Crystal & Symmetry & System & Theory & Result & lab value \\
\hline
Al$_{2}$B$_{4}$N$_{5}$As & P3m1 & at 3 GPa & PBE+D3(BJ) & lattice parameter a 2.581 Å; lattice parameter c 20.84 Å; crystal density 3.344 g/cm^3; average nearest-neighbor distance 1.677 Å; smallest first-neighbour distance of aluminum 1.825 Å; longest Al–neighbour distance in the first coordination sphere 2.266 Å & - \\
HgPbSeTe & P6$_{3}$mc & +1.6% biaxial strain in the (0001) plane & PBE+D3(BJ) & lattice parameter a 4.466 Å; lattice parameter c 16.58 Å; crystal density 7.126 g/cm^3; average nearest-neighbor distance 2.825 Å; smallest first-neighbour distance of selenium 2.623 Å; longest Se–neighbour distance in the first coordination sphere 2.623 Å & - \\
ordered CdSe$_{0.5}$Te$_{0.5}$ & P3m1 & - & r2SCAN meta-GGA & lattice parameter a 4.488 Å; lattice parameter c 7.344 Å; crystal density 5.592 g/cm^3; average nearest-neighbor distance 2.706 Å; smallest separation between any cadmium atom and another atom 2.659 Å & - \\
HfPtSe4 & P2/m & -0.8% biaxial strain in the (100) plane & PBE+D3(BJ) & lattice parameter a 5.923 Å; b 3.713 Å; lattice parameter c 6.061 Å; crystal density 8.596 g/cm^3; average nearest-neighbor distance 2.573 Å; smallest first-neighbour distance of platinum 2.542 Å & - \\
V$_{2}$Li$_{5}$F$_{13}$ & C2/m & - & PBE+U & lattice parameter a 10.71 Å; b 5.082 Å; lattice parameter c 7.843 Å; conventional unit cell angle β 97.60 ° & - \\
AgYOSe & R3m & at 8 GPa & DFT (PBEsol) & lattice parameter a 3.765 Å; lattice parameter c 16.21 Å; crystal density 7.302 g/cm^3; average nearest-neighbor distance 2.403 Å; smallest first-neighbour distance of yttrium 2.250 Å; longest Y–neighbour distance in the first coordination sphere 2.250 Å & - \\
NbSiC$_{2}$ & P6$_{3}$mc & at 8 GPa & DFT (PBE) & lattice parameter a 3.183 Å; lattice parameter c 10.89 Å; crystal density 5.038 g/cm^3; average nearest-neighbor distance 1.939 Å; smallest first-neighbour distance of niobium 2.031 Å; longest Nb–neighbour distance in the first coordination sphere 2.174 Å & - \\
IrPt3Si4 & Pm & - & DFT (PBE) & lattice parameter a 5.546 Å; b 3.617 Å; lattice parameter c 6.023 Å; crystal density 12.23 g/cm^3; average nearest-neighbor distance 2.426 Å; conventional unit cell angle β 90.36 ° & - \\
ordered PbS$_{0.5}$Se$_{0.5}$ & R$\bar{3}$m & at 2 GPa & DFT (PBE) & lattice parameter a 4.267 Å; lattice parameter c 20.90 Å; crystal density 7.942 g/cm^3; average nearest-neighbor distance 2.998 Å & - \\
ZnSiN$_{2}$ & R3m & +0.5% biaxial strain in the (0001) plane & DFT (PBE) & lattice parameter a 3.101 Å; lattice parameter c 15.65 Å; crystal density 4.642 g/cm^3; average nearest-neighbor distance 1.794 Å; smallest first-neighbour distance of silicon 1.660 Å; longest Si–neighbour distance in the first coordination sphere 1.660 Å & - \\
C1b SnPtMn & - & at 6 GPa & DFT (PBEsol) & lattice parameter a 6.027 Å; crystal density 11.19 g/cm^3; average nearest-neighbor distance 2.610 Å; smallest first-neighbour distance of platinum 2.610 Å; longest Pt–neighbour distance in the first coordination sphere 2.610 Å; volume change -4.416 % & SnPtMn (cubic half-Heusler, F-43m) at ambient pressure: a = 6.25 Å (300 K, powder XRD) \\
T′-phase CuO4Pr2 & - & +2.4% isotropic strain within the (001) plane & DFT (PBE) & lattice parameter a 4.066 Å; lattice parameter c 11.78 Å; crystal density 6.982 g/cm^3; average nearest-neighbor distance 2.225 Å; smallest first-neighbour distance of copper 2.033 Å; longest Cu–neighbour distance in the first coordination sphere 2.033 Å & unstrained CuO4Pr2 (I4/mmm): a = 3.961, c = 12.22 Å (298 K, powder XRD) \\